Calculated properties

PBEsol run on Au₃Tm (Pmmn, no. 59) finished: a = 4.927 Å, b = 5.961 Å, c-axis lattice parameter = 5.062 Å [measured: a = 5.068, b = 6.03, c = 4.93 Å (diffraction, on the paper's own axes)]
r2SCAN+rVV10 run on 3R-InAgO₂ finished: crystal cohesive energy = 4.15 eV/atom
rVV10 run on BaMnF4 (Cmc21) (remark: in its own antiferromagnetic order) finished: magnetic moment = 0.00 μ_B/atom
PBE+D3 run on Rb2CuVS4 (Fddd) finished: atomic volume = 25.7 Å3/atom [measured: volume 26.55 Å³/atom (293 K, diffraction)]
vdW-DF3-opt2 run on monoclinic WO₃ (P2₁/c, no. 14) finished: a = 7.457 Å, b = 7.407 Å, c-axis lattice parameter = 10.524 Å, crystallographic angle β = 133.68 ° [measured: a = 7.297, b = 7.528, c = 7.68 Å (monoclinic, powder, P21/n setting, XRD Rietveld refinement, on the paper's own axes)]
SCAN run on karrooite (Ti₂MgO₅) (Cmcm, no. 63) finished: calculated energy band gap = 3.28 eV [measured: band gap 3.4 eV (pseudobrookite)]
CAM-B3LYP run on InCuTe₂ (I4̄2d, no. 122), on the r2SCAN+rVV10 structure finished: calculated energy band gap = 3.28 eV [measured: band gap 0.97 eV (single crystal, 293 K, absorption edge from transmission and reflection)]
HSE06+D3 run on InCdCsTe₃ (C2/c, no. 15) (remark: it relaxed far from the starting structure) finished: atomic volume = 38.0 Å3/atom [measured: volume 39.58 Å³/atom (293 K, diffraction)]